Calculated properties

Within DFT-PBEsol, WCrB₂ [Amm2] is found to have an average volume per atom of 9.3 Å^3/atom. GaAl₃BP₅ [R3m] (under biaxial strain of -2% in the (0001) plane) was studied in DFT (r2SCAN), where its average volume per atom equals 18.2 Å^3/atom. Within BEEF-vdW, In5Al3Sb8 [Cm] is found to have an average volume per atom of 34.6 Å^3/atom. Within MACE-MPA-0 (machine-learned potential), Al₂CTe [I4̄2d] is found to have an average volume per atom of 18.8 Å^3/atom. K2MnCl4Br2 [I4/mmm] was studied in hybrid DFT (HSE06), where its average volume per atom equals 28.3 Å^3/atom. IrSCl [P3m1] was studied in rVV10, where its average volume per atom equals 19.9 Å^3/atom. Within PET-MAD-S 1.6 (machine-learned potential), Sc₄As₃Te [Cmmm] is found to have an average volume per atom of 21.7 Å^3/atom. RbCsI₂S₆ [Pm] was studied in DFT-PBEsol, where its average volume per atom equals 29.8 Å^3/atom. Within Stillinger-Weber (force field), wurtzite zinc telluride [P6₃mc] (under biaxial strain of -2.4% in the (101̄0) plane) is found to have an average volume per atom of 27.7 Å^3/atom. Experiment gives unstrained ZnTe (P63mc) a volume of 27.59 Å³/atom (diffraction). Rb₄K₂OTe₂ [I4/mmm] was studied in DFT-PBEsol, where its average volume per atom equals 35.3 Å^3/atom. Ba₂CuZnAl₂ [P6̄m2] was studied in DFT-PBEsol, where its average volume per atom equals 27.6 Å^3/atom. GaAl2InAs2PSb [Pm] was studied in DFT-PBEsol, where its average volume per atom equals 24.9 Å^3/atom. ordered Ba₀.₇₅Sr₀.₂₅ [Pmm2] was studied in DFT (r2SCAN), where its average volume per atom equals 63.7 Å^3/atom. Within PET-OMat-S (machine-learned potential), AgCuIn₂Te₄ [I4̄2m] is found to have an average volume per atom of 33.0 Å^3/atom. germanium [Cmcm] was studied in PET-MAD-S 1.6 (machine-learned potential), where its average volume per atom equals 23.0 Å^3/atom. Experiment gives Ge (Fd-3m) a volume of 22.64 Å³/atom (298 K, diffraction). CsCuCdS₂ [Cmme] was studied in PET-OMat-S (machine-learned potential), where its average volume per atom equals 28.4 Å^3/atom.